Computed values

PbZnAsI (space group Pmm2) by DFT (PBEsol) => electronic DOS in a window of about ±0.2 eV centered on the Fermi energy 0.333 states/eV per atom, ⟨v_F⟩ 3.982 10⁵ m/s
Mn2Sb (space group P4/nmm), spins alternating (110) planes by DFT (PBEsol) => electronic DOS in a window of about ±0.2 eV centered on the Fermi energy 0.795 states/eV per atom, maximum site-projected spin moment 3.067 Bohr magnetons, ΔE vs. FM start -127.6 meV per Mn atom; vs measured: Mn2Sb (P4/nmm): ordered moment = 2.13 μB (single crystal, for Mn, single-crystal neutron diffraction extrapolated to 0 K)
hafnium diboride (space group #191), with the lattice vectors of TaB2 by DFT (PBE) => electronic DOS in a window of about ±0.2 eV centered on the Fermi energy 0.098 states/eV per atom
InGaNAs (space group P3m1) by DFT (PBEsol) => electronic DOS in a window of about ±0.2 eV centered on the Fermi energy 0.338 states/eV per atom, ⟨v_F⟩ 4.520 10⁵ m/s